DFT results

Compound, Space group, Case, Functional, Remark, Theoretical min. direct gap [eV], observed
beta-SnSe, -, -, r²SCAN+rVV10, -, 0.533, "SnSe (orthorhombic layered Pmcn, Pnma): smallest direct gap = 1.05 eV (300 K, polarised white-light reflection/transmission)"
MoSeTe, P-3m1, under biaxial strain of +2% in the (0001) plane, LDA, -, 1.098, -
wurtzite AlN, P63mc, -, GW (G₀W₀@PBE), -, 5.706, "band gap = 6.2 eV (2H, direct)"
epsilon-GaSe, -, -, HSE06@PBE, -, 1.525, "smallest direct gap = 2.13 eV (ε, single crystal, 4.2 K, magneto-optical absorption)"
Y2VPO8, I-4m2, under biaxial strain of -3% in the (001) plane, B3LYP, -, 4.865, -
Cs6OCl4, R-3c, under biaxial strain of +1% in the (0001) plane, HSE06, -, 3.043, -
SrPbHfTiO6, Pmm2, [100] axis strained uniaxially by -3.6%, B3LYP, -, 4.661, -
GaBS2, P-6m2, under biaxial strain of -2.4% in the (0001) plane, GLLB-SC, -, 3.709, -
ScGa2B3N6, Cm, -, RPBE, -, 2.885, -
ferroelectric LiNbO3, R3c, at 6 GPa, HSE06@PBE, -, 5.628, "LiNbO3 (R3c) at ambient pressure: smallest direct gap = 3.8 eV (single crystal, optical absorption)"
cubic spinel CdIn2O4, -, -, HSE06@PBE, -, 2.344, -
ordered Hf0.5Ti0.5O2, P21212, "+1.5% shear, axes [100] and [010]", r2SCAN, -, 3.130, -
InAl2As3, P3m1, -, PBEsol+D3, -, 0.951, -
Sc2Ge2Se2S3, P3m1, "+1% biaxial strain in the (0001) plane, other dimensions held", PBEsol, -, 0.848, -
TiO2, P21/c, keeping the HfO2 lattice, SCAN, -, 3.093, "unstrained TiO2 (anatase, I41/amd): smallest direct gap = 3.98 eV (experiment quoted from earlier work)"
TiSnS2Se2, P3m1, -, LDA, doubtful: the gap is so narrow that the bands may be crossed or inverted, 0.190, -
LiSbO2, P4mm, -, LDA, -, 1.570, -
ordered BaZr0.5Ti0.5O3, P4/mmm, under biaxial strain of -1% in the (001) plane, LDA, -, 2.186, -
Y3CF5, P-62m, at p = 6 GPa, WC, -, 1.003, -
HfPt2SSe5, -, "2D form, uniaxial Δa/a_0 = -1%, with a the shortest lattice vector", HSE06@PBE, -, 1.716, -
Sr2HfSnO6, P4/mmm, at 2 GPa, PBEsol, -, 3.213, -
Na3YBr6, Fm-3m, -, GLLB-SC, -, 7.225, -
SrCaZr2O6, I-42m, +2% uniaxial strain along [001], HSE06@PBE, -, 5.665, -
Sc2Cd3SnO8, Cm, +3% uniaxial strain along [001], PBEsol0, -, 3.199, -